crystal  space group  case  theory  remark  result  experiment
Ta3NbSb4O4  P1  -  MACE-MPA-0 (machine-learned potential)  without LO-TO splitting  top optical phonon 538 cm-1  -
ZnMgTe$_2$  R3m  biaxial ε$_∥$ = +0.75%, (0001) plane  r²SCAN  -  strain normal to the (0001) plane -0.478 %  -
Ni$_2$VHfGe$_4$  P4mm  constrained to the HfTiNi$_2$Ge$_4$ lattice  GGA-PBEsol  -  net moment 0.1 μB/atom  -
LaBrClI  Pm  under +1.12% shear between [100] and [010]  DSH  -  computed smallest direct gap 4.764 eV  -
AgFe2IO6  R3  -  HSE  without LO-TO splitting  top optical phonon 723 cm-1  -
Ti$_2$PbO$_5$  Pmmn  -  HSE  -  computed band gap 3.8 eV  -
KTlS2  I4/mcm  -  MS-B86bl  -  volume 29 Å³/atom  -
InCuSc  F$\bar{4}$3m  constrained to the ScZnIn lattice  GGA-PBEsol  -  phonon-limited resistivity at 300 K 53 μΩ cm  -
InMnGaF6  P312  -1.5% biaxial strain in the (0001) plane  HSE  -  lattice constant a 5.381 Å; density 3.856 g/cm³; longest distance from F to its first shell of neighbours 2.116 Å  -
Gd$_5$AsSb$_4$  I4/mmm  -  GGA-PBEsol  -  lowest optical phonon at the zone centre (negative if imaginary) 31.99 cm⁻¹  -
Ru$_6$AlNb$_2$Ti$_3$  C2/m  -  r²SCAN  -  volume 15 Å³/atom  -
Ni$_2$LaP$_2$  I4/mmm  biaxial ε$_∥$ = -1%, (001) plane  AM05  -  volume 15 Å³/atom  unstrained Ni2LaP2 (I4/mmm): volume 15.47 Å³/atom (diffraction)
MnInAl  P42/mmc  -  SevenNet-l3i5 (machine-learned potential)  not the ground state; without LO-TO splitting  top optical phonon 273 cm-1  -
NbMo$_2$VC$_4$  Cmmm  -  PET-MAD-S 1.6 (machine-learned potential)  -  energy of formation -0.3 eV/atom  -
Hf3TiPd2  P4mm  -  vdW-DF-cx  -  computed band gap 0.0 eV  -
HfZn$_2$O$_4$  C2/m  -  HSE  -  lowest optical phonon at the zone centre (negative if imaginary) 83.32 cm⁻¹  -
CuZrHf$_2$N  P4/mmm  -  HSE  -  energy of formation -0.7 eV/atom  -
MoW  R3  -  r²SCAN  -  volume 16 Å³/atom  -
C15 NbCo2  Fd-3m  -  HSE  -  volume 12 Å³/atom  volume 12.95 Å³/atom (diffraction)
AgSi  P21/m  -  GGA-PBEsol  -  volume 17 Å³/atom  -
Al$_3$PtBa  I4mm  constrained to the BaPtSi$_3$ lattice  GGA-PBEsol  -  computed band gap 0.0 eV  -
indium phosphide  I4/m  -  GGA-PBEsol  -  density 5.708 g/cm³; mean distance to the nearest neighbour 2.568 Å; lattice constant a 10.21 Å; lattice constant c 3.255 Å; mean distance from the P site to its 8 nearest neighbours 2.858 Å  InP (F-43m): density 4.79 g/cm³ (theoretical density)
Ti$_2$Na$_2$RbCsO$_6$  Amm2  +3.6% strain along [100], no Poisson relaxation  r²SCAN  -  computed band gap 3.9 eV  -
Sc$_4$NiMg$_3$  Im$\bar{3}$m  -  r²SCAN  doubtful: the cell and its end members may not have kept one structure  energy of mixing from MgSc and NiSc in the Pm-3m structure 105.8 meV/atom  -